Computed values

| Compound | Symmetry | Method | Remark | Result | lab value |
|---|---|---|---|---|---|
| B2 PdAl | - | r2SCAN+D4 | - | lattice parameter a 3.042 Å | a = 3.043 Å (CsCl type, high-temperature modification, X-ray diffraction) |
| Th3P4-type La₃Se₄ | - | vdW-DF-cx | - | longitudinal acoustic velocity (vL) 4.18 km/s; speed of sound (shear) 2.22 km/s; characteristic Debye temperature Θ 249 K | Debye temperature = 195 K (calorimetric) |
| BaGd2CuO5 | Pnma | DFT (PBEsol) | - | lattice parameter a 12.187 Å; length of lattice vector b 5.676 Å; cell parameter along the c axis 7.177 Å | a = 12.321, b = 5.724, c = 7.226 Å (diffraction, on the paper's own axes) |
| honeycomb sodium iridate | - | vdW-DF3-opt2 | without LO-TO splitting | highest optical phonon frequency at Γ 530 cm⁻¹ | - |
| monoclinic LiN₃ (lithium azide) | C2/m | HSE06+D3 | - | calculated smallest direct band-gap energy Eg,dir 5.56 eV | - |
| tetragonal calcium tungsten oxide | - | r2SCAN meta-GGA | - | total (electronic + ionic) dielectric constant 10.3 | static permittivity = 10.7 (powder, microwave permittivity measurement) |
| monoclinic AuCl₃ (gold trichloride) | P2₁/c | RPBE | it relaxed far from the starting structure | calculated E_gap 1.46 eV | - |
| α-cerium dicarbide | - | vdW-DF3-opt2 | - | m_spin(Ce) 0.00 μB | ordered moment = 1.74 μB (tetragonal, for Ce, 4.2 K) |
| orthorhombic CsCeCdSe₃ | Cmcm | r2SCAN meta-GGA | - | m_spin(Ce) 1.02 μB | - |
| Fe2Ge3 | P-4c2 | DFT-LDA | - | longitudinal acoustic velocity (vL) 6.04 km/s; speed of sound (shear) 3.37 km/s; characteristic Debye temperature Θ 475 K | - |
| sillenite-type bismuth silicon oxide | - | LAK | - | average volume per atom 16.6 A^3/atom | volume = 15.63 Å³/atom (diffraction) |
| hexagonal TaFe₂ | P6₃/mmc | rVV10 | - | formation enthalpy -0.23 eV atom⁻¹ | formation enthalpy = -57.8 kJ/mol |
| tetragonal GdAg₂ | I4/mmm | PBE0 | - | lattice parameter a 3.778 Å; cell parameter along the c axis 9.331 Å | a = 3.728, c = 9.296 Å (MoSi2 type, X-ray diffraction) |
| ZrI3 | Pmmn | HSE06 hybrid DFT | - | formation enthalpy -1.15 eV atom⁻¹ | ZrI3 (phase not stated): formation enthalpy = -397.48 kJ/mol (298 K) |
| NbFeSb | F-43m | r2SCAN+D3 | - | m_spin(Nb) 0.00 μB; m_spin(Fe) 0.00 μB | - |
| orthorhombic Pb₄V₂O₄(Se₂O₅)(SeO₃)₄ | Fdd2 | AM05 | - | lattice parameter a 12.177 Å; length of lattice vector b 25.802 Å; cell parameter along the c axis 13.479 Å | a = 12.215, b = 25.029, c = 13.015 Å (296 K, diffraction, on the paper's own axes) |